First-principles data

With hybrid DFT (HSE06), we obtain for C8H4Cr2O8P2 (Cmce) a computed direct gap E_g,dir of 3.143 eV.
Calculations on GaBN2 (P3m1) with DFT (LDA) yield a hole effective mass m_h* harmonically averaged over directions of 0.703 mₑ.
Calculations on Hg3Cd2Se2TeS2 (Pm) (at 3 GPa) with r2SCANh yield a computed direct gap E_g,dir of 0.552 eV.
With SevenNet-l3i5 (machine-learned potential), we obtain for Pt5Co6Ir (Cmmm) an E_form of -0.08 eV per atom.
With hybrid DFT (HSE06), we obtain for InPt2Sc3 (P4/mmm) (remark: doubtful: it includes the strain energy of another functional's geometry) an E_form of -1.10 eV per atom.
With hybrid DFT (HSE06), we obtain for Ba2AuNiSb2 (P-6m2) (remark: without LO-TO splitting) a highest Γ-point phonon frequency of 169 cm^-1.
Calculations on potarite (HgPd) (P4/mmm) (+3% shear strain between [100] and [001]) with DFT (PBEsol) yield a computed band gap of 0.00 eV.
With rVV10, we obtain for C22H14 (P-1) (remark: doubtful: the cell isn't fully relaxed) a computed direct gap E_g,dir of 0.597 eV. In experiments on it, the optical gap is 1.78 eV (10 K, reflectance and transmission).